Computed values

crystal & space group & functional & remark & ΔH$_{f}$ [eV per atom] & measured \\
\hline
orthorhombic Mo$_{2}$PtCo & Pmm2 & RPA@r2SCAN & - & -0.13 & - \\
tetragonal Y$_{3}$Zn$_{2}$Si & P4/mmm & r2SCAN & - & -0.46 & - \\
rhombohedral NaScIn$_{2}$Cl$_{6}$ & R3 & r2SCAN & - & -1.80 & - \\
rhombohedral CdHgSTe & R3m & HSE06 & - & -0.44 & - \\
hexagonal LuHBr$_{2}$ & P6$_{3}$/mmc & BEEF-vdW & - & -1.55 & - \\
tetragonal YSc$_{2}$InN & P4/mmm & r2SCAN & - & -1.23 & - \\
tetragonal Hf$_{3}$Ru$_{2}$Ni & P4/mmm & LDA & doubtful: it includes the strain energy of another functional's geometry & -0.63 & - \\
orthorhombic CaNiOS & Cmc2$_{1}$ & r2SCAN+rVV10 & - & -1.72 & - \\
tetragonal CaPdGa$_{2}$Sn & I4mm & HSE06 & - & -0.64 & - \\
LaAu2ZnAl & I-4m2 & r2SCAN+SOC & - & -0.74 & - \\
Cs2Ag2TiS4 & C222 & PET-MAD-S 1.6 (machine-learned potential) & - & -1.21 & - \\
triclinic Mg$_{4}$Al$_{3}$GaAs$_{4}$O$_{4}$ & P1 & optPBE-vdW & - & -1.55 & - \\
In2GaAlSb3P & Cm & SevenNet-l3i5 (machine-learned potential) & - & -0.17 & - \\
BiCuO2 & P63/mmc & r2SCAN & - & -0.87 & - \\
monoclinic Nb$_{3}$Mo$_{2}$WB$_{6}$ & C2 & MS0 & - & -0.56 & - \\
monoclinic Cs$_{2}$Te$_{5}$ & C2/m & PET-OMAD-S (machine-learned potential) & - & -0.57 & - \\
monoclinic Na$_{2}$LiTaO$_{4}$ & Cm & PBEsol & - & -2.32 & - \\
monoclinic MoSnS$_{3}$Se & C2/m & PBEsol & - & -0.45 & - \\
monoclinic Ba$_{2}$MgIn$_{3}$ & Cm & PBEsol & - & -0.45 & - \\
rhombohedral ordered W$_{0.5}$Mo$_{0.5}$O$_{3}$ & R3m & r2SCAN & - & -2.17 & - \\
rhombohedral SnAs$_{2}$Se$_{2}$Te$_{2}$ & R3m & rVV10 & - & -0.09 & - \\
orthorhombic GaAlB$_{2}$As$_{4}$ & Amm2 & OFR2 & - & -0.09 & - \\
CrCo3Ni & Cm & PET-OMat-S (machine-learned potential) & - & 0.05 & - \\
AgScSiSe4 & I-4 & MS1 & - & -0.75 & - \\
monoclinic InGa$_{4}$AlNAs$_{5}$ & Cm & r2SCAN & - & -0.39 & - \\
trigonal ZrGe$_{2}$O$_{6}$ & P$\bar{3}$1m & r2SCAN+D3(BJ)-ATM & - & -2.48 & - \\
trigonal KRhTe$_{2}$ & P$\bar{3}$m1 & OFR2 & - & -0.69 & - \\
CaAl4O7 & C2/c & LDA & doubtful: it includes the strain energy of another functional's geometry & -3.32 & formation enthalpy = -4026 kJ/mol, or -3.477 eV/atom (298 K, Barin's thermochemical tables) \\
trigonal RbAgZrF$_{6}$ & P312 & LDA & doubtful: it relaxed to a cell whose proportions differ from the given one's by over 8% & -3.30 & - \\
monoclinic BAl$_{4}$Sb$_{5}$ & Cm & OFR2 & - & -0.04 & - \\
trigonal BaMgZn$_{2}$Al$_{2}$ & P$\bar{3}$m1 & PBEsol+D3(BJ) & - & -0.16 & - \\
tetragonal Ni$_{6}$Ga$_{4}$AlSi & I4/mmm & MACE-MPA-0 (machine-learned potential) & - & -0.42 & - \\